ordered W0.75Mo0.25SeTe (P3m1, #156) ((0001) biaxial strain, ε_∥ = -3%, ε_⊥ = 0) was studied in rev-vdW-DF2, where its ⟨d_NN⟩ equals 2.606 Å, its d_min(Se–first shell) equals 2.526 Å and its largest Se–ligand distance in the first coordination shell equals 2.541 Å.
Within GGA-PBE, ZnSiO3 (Ibam, #72) ([001] axis strained uniaxially by +2.4%) is found to have a largest Si–ligand distance in the first coordination shell of 1.653 Å and an avg. transverse strain ε_T of -1.192 %.
Bi4Te2Se (R-3m) (+1.6% uniaxial strain along [1-100]) was studied in PET-OMAD-S+D3(BJ) (machine-learned potential) (remark: without LO-TO splitting), where its highest phonon wavenumber at q = 0 (without LO–TO splitting) equals 137 cm⁻¹.
MgFeCr4O8 (Imm2, #44) ([100] axis strained uniaxially by +1.5%) was studied in GGA-PBE, where its magnetic moment equals 0.29 Bohr magnetons per atom.
NiCu3 (R-3m, #166) was studied in CHGNet 0.3.0 (machine-learned potential), where its mean atomic volume equals 11.5 Å³ per atom.
ZrGeO4 (Cmmm, #65) was studied in DFT-LDA, where its harmonic mean of the directional hole effective masses equals 1.731 m_0.
Experimentally, unstrained MgO (rock-salt, Fm-3m) has a band gap of 8.0 eV (approximate value). MgO ((001) biaxial strain, ε_∥ = -2.4%, ε_⊥ = 0) was studied in HSE06@PBE, where its theoretical lowest direct bandgap equals 6.707 eV.
Within HSE06@PBE, HfPtS4 (P2/m, #10) is found to have a theoretical lowest direct bandgap of 1.733 eV.
Within TPSS, CuCo2AlO4 (C2/m, #12) (+1.5% biaxial strain parallel to (001)) is found to have a theoretical energy gap of 0.00 eV.
ordered W0.25Mo0.75Se1.25Te0.75 (P3m1, #156) was studied in rev-vdW-DF2, where its E_f equals -0.46 eV/atom.
HfTaGe2Si2 (C2, #5) (at the lattice parameters of TiTaGe2Si2) was studied in GGA-PBE, where its average DOS within approximately ±0.2 eV of the Fermi level equals 0.249 states/eV per atom.
In the lab, CaMg2Bi2 (P-3m1) shows a bulk modulus of 37 GPa (synchrotron XRD in a diamond anvil cell). CaMg2Bi2 (P-3m1, #164) was studied in PBEsol+D3(BJ)-ATM, where its bulk modulus K equals 42 GPa.